DFT results

Crystal; Symmetry; Case; Method; Remark; Result; measured
MgIn₂SiP₄; Pmn2₁; gap: HSE06, wavelength: 589, thickness: 500; r2SCAN with independent particles and HSE06's gap, where absorption reaches 1 per μm; by direct transitions alone, 0.13 eV above the indirect gap; photon energy at which absorption reaches 1 per μm 2.53 eV; -
Pd₂InGa; P2₁; -; r2SCAN; -; "density 10.06 g/cm³; cohesive energy 3.94 eV/atom; states at Fermi level 0.288 per eV per atom"; -
SrGeTeO₆; P312; -; r2SCAN+rVV10; -; "shear modulus 57 GPa; Young's modulus 148 GPa"; -
K₆Tl₂Pb₇; P1; -; r2SCAN; -; calculated band gap 0.45 eV; -
Cs₂PtAs₂; Cmcm; -; HSE06; -; calculated least direct gap 1.58 eV; -
ilmenite TiSnO₃; -; -; r2SCAN+rVV10; -; bulk modulus 44 GPa; bulk modulus = 23 GPa (synchrotron powder diffraction in a diamond anvil cell to 19 GPa)
ScNbCo₄; F-43m; -; LDA; -; calculated band gap 0.00 eV; -
MgFeScS4; Imma; -; r2SCAN; -; energy of formation -1.39 eV per atom; -
KVOF3; Amm2; -; r2SCAN+rVV10; -; energy of formation -3.08 eV per atom; -
BaCd(SO₄)₂; P321; -; r2SCAN; -; volume 14.6 Å³ per atom; -
Ca₄SbAsO; P4/nmm; -; diffusion Monte Carlo on cohesion (with LDA's fixed nodes, against r2SCAN+rVV10); -; correction by diffusion Monte Carlo to the cohesive energy -0.33 eV per atom; -
Fe₂O₃; P-1; -; the learned potential PET-OMATPES, at its own relaxed structure and not DFT's; -; "volume in a learned potential, at its own relaxed structure 10.91 Å³ per atom; formation energy in a learned potential, at its own relaxed structures -1.487 eV per atom; energy above rivals in a learned potential, at its own relaxed structures 29 meV per atom"; "Fe2O3 (R-3c): volume = 10.06 Å³/atom (diffraction); Fe2O3 (α, R-3c): formation enthalpy = -824.2 kJ/mol (298 K)"
antifluorite Ag₂Te; -; -; r2SCAN+rVV10; -; "density 7.75 g/cm³; energy above competing phases 64 meV/atom; states at Fermi level 0.00 per eV per atom"; density = 7.98 g/cm³ (isometric high-temperature form, face-centered, above 149.5 C, X-ray cell)
(SBr2)(POBr3); P-1; -; r2SCAN+D4; -; net moment 0.00 μB per atom; -
Cs2AgRhI6; Fm-3m; -; r2SCAN; -; net moment 0.00 μB per atom; -
RbAuHfTe3; P-1; -; HSE06; -; calculated band gap 0.75 eV; -